{"formula": "WTiSi4", "sg": "Cmme", "xc": "DFT-PBEsol", "D(E) averaged from about 0.4 eV below to about 0.4 eV above EF [states/eV per atom]": 0.332}
{"formula": "OsGe", "sg": "P213", "case": "-0.8% (111) biaxial strain", "xc": "DFT-PBEsol", "remark": "without LO-TO splitting", "highest-frequency Γ mode without LO–TO splitting [cm^-1]": 315}
{"formula": "zincblende AlP", "sg": "F-43m", "case": "-2% (110) biaxial strain", "xc": "HSE06@PBE", "calculated minimum direct band gap [eV]": 4.027, "observed": "unstrained AlP (zincblende, F-43m): smallest direct gap = 3.62 eV (298 K)"}
{"formula": "m-HfO2", "xc": "SevenNet-0 (machine-learned potential)", "θD^el [K]": 439.6, "observed": "Debye temperature = 484 K (polycrystal, from elastic constants, from sonic-resonance elastic moduli)"}
{"formula": "SrTiO3", "sg": "P63/mmc", "case": "+3.6% (0001) biaxial strain", "xc": "rigid-ion Morse (force field)", "volume per atom [A^3/atom]": 13.3, "observed": "unstrained SrTiO3 (Pm-3m): volume = 11.91 Å³/atom (diffraction)"}
{"formula": "WRu3O8", "sg": "Cmmm", "xc": "SCAN", "remark": "doubtful: it includes the strain energy of another functional's geometry", "E_f [eV atom⁻¹]": -1.49}
{"formula": "Cd2Ta2O7", "sg": "Fd-3m", "xc": "MACE-MPA-0 (machine-learned potential)", "volume per atom [A^3/atom]": 13.3, "observed": "volume = 12.71 Å³/atom (diffraction)"}
{"formula": "GeSi5C6", "sg": "P3m1", "case": "(0001) plane strained biaxially by -4.5%, remaining dimensions unchanged", "xc": "DFT-PBE", "min. optical phonon freq. at Γ (imag. as negative) [cm^-1]": 115.0}
{"formula": "Al3PSb2", "sg": "I-4m2", "xc": "WC", "E_f [eV atom⁻¹]": -0.24}
{"formula": "Ti2NbVO8", "sg": "Cm", "case": "(001) plane strained biaxially by +2%, remaining dimensions unchanged", "xc": "DFT-PBEsol", "calculated electronic band gap [eV]": 0.00}
{"formula": "BaSrTi2O6", "sg": "P4mm", "case": "-1.6% (001) biaxial strain", "xc": "DFT-PBE", "strain energy per atom [meV per atom]": 5.141, "mean biaxial stress (tension positive) [GPa]": -3.780}
{"formula": "Au", "xc": "BLYP", "bulk elastic modulus [GPa]": 135, "observed": "bulk modulus = 180 GPa (fcc)"}
{"formula": "ordered Ga0.75Al0.25As", "sg": "P3m1", "case": "[0001] axis strained by +3.6%, remaining dimensions unchanged", "xc": "GFN1-xTB (tight binding)", "min. optical phonon freq. at Γ (imag. as negative) [cm^-1]": 41.39}
{"formula": "LaIr2", "sg": "Fd-3m", "xc": "TPSS", "calculated electronic band gap [eV]": 0.00, "observed": "band gap = 0 eV (a metal, no gap)"}
{"formula": "Zn2TiGeO6", "sg": "R3", "xc": "MACE-MPA-0+D3(BJ) (machine-learned potential)", "remark": "without LO-TO splitting", "highest-frequency Γ mode without LO–TO splitting [cm^-1]": 678}
{"formula": "RuCoIr2Si8", "sg": "P2/m", "case": "on the lattice of RuCoNi2Si8", "xc": "DFT-PBE", "D(E) averaged from about 0.4 eV below to about 0.4 eV above EF [states/eV per atom]": 0.388}
{"formula": "AgCuCl2", "sg": "P3m1", "case": "+2.4% (0001) biaxial strain", "xc": "DFT-PBE", "volume per atom [A^3/atom]": 23.8}
{"formula": "ordered Si0.5Ge0.5", "sg": "P-6m2", "xc": "PET-OMat-S (machine-learned potential)", "volume per atom [A^3/atom]": 22.0}
{"formula": "ZrTaGe2Si2", "sg": "C2", "xc": "MACE-MPA-0 (machine-learned potential)", "remark": "without LO-TO splitting", "highest-frequency Γ mode without LO–TO splitting [cm^-1]": 328}
{"formula": "NiGe", "sg": "Pnma", "case": "in the unit cell of RhGe", "xc": "DFT-r2SCAN", "D(E) averaged from about 0.4 eV below to about 0.4 eV above EF [states/eV per atom]": 0.391}
{"formula": "ordered Cd0.1Zn0.9", "sg": "Amm2", "case": "+0.75% (001) biaxial strain", "xc": "DFT-PBEsol", "volume per atom [A^3/atom]": 14.9}
{"formula": "ordered Sn0.75Si0.25C", "sg": "P-43m", "xc": "GW (G₀W₀@PBEsol)", "calculated electronic band gap [eV]": 2.21}
{"formula": "In3Ga3P4As2", "sg": "Cm", "xc": "DFT-PBEsol", "calculated minimum direct band gap [eV]": 0.165}
{"formula": "YSc2B3N6", "sg": "C2", "xc": "PET-OMat-S (machine-learned potential)", "min. optical phonon freq. at Γ (imag. as negative) [cm^-1]": -85.93}
{"formula": "SrGeO3", "sg": "R32", "case": "at 10 GPa", "xc": "rigid-ion Morse (force field)", "volume per atom [A^3/atom]": 11.8, "observed": "SrGeO3 (C2/c) at ambient pressure: volume = 15.91 Å³/atom (293 K, diffraction)"}
{"formula": "ZnSn3O4", "sg": "P4mm", "xc": "PBE+D3(BJ)", "average electron effective mass [m₀]": 0.49}
{"formula": "TaSbO5", "sg": "Pmc21", "xc": "DFT-PBEsol", "E_f [eV atom⁻¹]": -2.06}
{"formula": "In4PAs2Sb", "sg": "R3m", "case": "+1% (0001) biaxial strain", "xc": "DFT-PBEsol", "relative change in the (0001) interplanar spacing [%]": -0.622}
{"formula": "Bi4O3S3", "sg": "P2/m", "xc": "DFT-r2SCAN", "average nearest-neighbor distance at the 6-coordinate Bi site [angstrom]": 2.632}
{"formula": "Zr3CN", "sg": "R-3", "case": "[0001] axis strained by +1.6%, remaining dimensions unchanged", "xc": "DFT-r2SCAN", "mean nearest-neighbour distance [angstrom]": 2.305, "d_min(N–first shell) [angstrom]": 2.304, "longest N–neighbour distance in the first coordination sphere [angstrom]": 2.336}
{"formula": "HfVN2", "sg": "P-6", "xc": "DFT-r2SCAN", "D(E) averaged from about 0.4 eV below to about 0.4 eV above EF [states/eV per atom]": 0.402}
{"formula": "Si3C2", "sg": "R3m", "xc": "rev-vdW-DF2", "calculated electronic band gap [eV]": 0.00}